Simulation summary

When C2I2SeY4 in P-3m1 is calculated with r2SCAN+rVV10, the mh* along the heaviest direction is 3.548 m_0, the energy separation between the highest and second-highest valence bands at the VBM k-point is 0.00 eV and the limited DOS effective mass of electrons is 1.06 m_0.

We ran anisotropic Eliashberg theory in PBEsol on InPd3Se2Tl in R-3m and found that its Tc (aniso. Eliashberg) is 0.3 K.

We ran r²SCAN on AlAs4CuSi2 in I-4 and found that its mh* along the heaviest direction is 0.43 m_0, its energy separation between the highest and second-highest valence bands at the VBM k-point is 0.07 eV, its smallest vertical gap to the next band up among states near the conduction band edge is 0.04 eV, its smallest separation ΔE_min to the next band for near-edge hole states is 0.02 eV and its heavier-carrier mean m* is 0.41 m_0.

When O4Ti3 in I4/mmm (compare: mixture) is calculated with LDA against the same mixture, the E(compound) − E(competing-phase mixture) in DFT-LDA is -6 meV/atom.

When FeOsSiTi in P4/nmm is calculated with HSE, the calculated energy gap is 1.0 eV.

We ran GW (G0W0@r2SCAN) on Cs2NaS4Sb in I-42m and found that its calculated energy gap is 4.3 eV.

When Na2O3Ti in C2/m is calculated with r²SCAN, the ε_inf is 3.60, the min ω_opt(Γ) is 81 cm^-1, the highest Γ-point phonon frequency including LO–TO splitting is 840 cm^-1, the lowest polar phonon frequency is 81 cm^-1 and the zero-frequency birefringence is 7.58.

When B3AsSe6 in P31m is calculated with r²SCAN, the calculated energy gap is 1.0 eV.

We ran r2SCAN, from the optical spectrum on ThAl2 in P6/mmm and found that its free-carrier plasma frequency ωp is 2.27 eV.

When anti-rutile NTi2 is calculated with GGA-PBEsol, the λep⟨(ħω)²⟩ is 537 meV² and the logarithmically averaged phonon energy ħω_log is 33.8 meV.

When Na2CdSnTe4 in I-42m is calculated with HSE, the calculated smallest direct band-gap energy Eg,dir is 1.16 eV.

When CsPt4Si4 in I4/m is calculated with r2SCAN+rVV10, the atomic volume is 19 Å³ per atom.

We ran r²SCAN on HV in I-4m2 and found that its maximum on-site magnetic moment is 1.05 Bohr magnetons, its net magnetization is 0.00 T, its abs(P(EF)) is 0.0 % and its lowest energy among non-FM spin configurations, referenced to FM is -348 meV per magnetic atom.

When BeF3Na in C2221 is calculated with r2SCAN, of the electrons alone, at long wavelengths, the Δn is 0.004 and the optical refractive index is 1.363.

When CuKS in P4/nmm is calculated with r2SCAN+rVV10, the atomic volume is 20 Å³ per atom.

When AgKTe in Cmcm is calculated with r2SCAN+rVV10, the mass per unit volume is 4.55 g/cm^3 and the E_coh is 2.85 eV/atom.

When INTh in P4/nmm is calculated with r²SCAN, the ε_inf is 5.70.

We ran at 0 K, r2SCAN on AuI4KO12 in P1 and found that its largest linear electro-optic coefficient at constant strain is 11.87 pm/V, its highest clamped EO figure of merit n³r is 101.2 pm/V and its n³r^S/ε in the optimum orientation (ε ∥ applied field) is 12.18 pm/V.

We ran r²SCAN on A15 Cr3Pt in Pm-3n (without spin polarization) and found that its calculated energy gap is 0.0 eV.

We ran r²SCAN on MgNi2Tb in Fm-3m and found that its mass per unit volume is 7.52 g/cm^3 and its Fermi-level density of states is 0.694 per eV per atom.

When AlF4Tl in P4/mmm is calculated with HSE, the calculated energy gap is 5.5 eV.

We ran G0W0@r2SCAN on CsNaH2 in P4/nmm (start: r²SCAN) and found that its min. Eg^dir (G0W0, r2SCAN start) is 5.49 eV and its smallest vertical gap minus band gap by single-shot GW on r2SCAN orbitals is 0.24 eV.

We ran r²SCAN on Ba2Y5Mg6 in I4/mmm and found that its atomic volume is 32 Å³ per atom.

When zircon-type ScVO4 in I41/amd is calculated with r²SCAN (remark: without LO-TO splitting), the top zone-centre optical mode is 939 cm^-1. As measured, it has a highest zone-centre phonon of 914.2 cm⁻¹ (powder, Raman).

We ran r²SCAN on Al2CoLi2Si in P3m1 and found that its calculated energy gap is 0.0 eV.

We ran r²SCAN on Br2O4Zn in I-42d and found that its formation energy is -0.2 eV/atom.

When AuSiBi in P213 is calculated with r²SCAN, the mass per unit volume is 10.68 g/cm^3, the energy above the lowest-energy combination of other phases is 144 meV/atom, the E_coh is 3.32 eV/atom and the Fermi-level density of states is 0.299 per eV per atom.

We ran DFT-LDA on B4CRe3 in P63/mmc and found that its 1/α at 30.4 nm (TDDFT) is 41.9 nm, its 1/α at 58.4 nm (TDDFT) is 5.1 nm, its reflectivity at 30.4 nm (TDDFT) is 0.85 % and its reflectivity at 58.4 nm (TDDFT) is 43.2 %.

We ran r²SCAN on Au2CdLa2 in P4/mbm and found that its formation energy is -0.8 eV/atom.

We ran r2SCAN+rVV10 on ordered BaCd0.5Zn0.5S2 in Cm and found that its mass per unit volume is 4.67 g/cm^3, its energy above the lowest-energy combination of other phases is 42 meV/atom and its E_coh is 4.12 eV/atom.

When Ac2Al2I in R-3m is calculated with r²SCAN, the lowest principal resistivity ρ_min at 300 K (phonon scattering only) is 20.77 uOhm cm, the electrical resistivity anisotropy ratio (max/min) is 5.91, the electrical resistivity due to phonon scattering at 77 K, calculated with Ziman's formula and the r2SCAN functional is 5.51 uOhm cm, the temperature coefficient of resistivity (TCR) due to electron-phonon scattering at 300 K, calculated with r2SCAN is 0.354 % per K, the Drude relaxation time at 300 K (r2SCAN) is 17.6 fs and the r2SCAN plasma frequency is 3.11 eV.

We ran Boltzmann equation in PBEsol on rhombohedral LaAlO3 in R-3c (temperature: 300) and found that its average lattice thermal conductivity at 300 K from the Boltzmann transport equation (PBEsol) is 7.73 W/mK. Experiment gives it a thermal conductivity of 9 W/(m K) (295 K).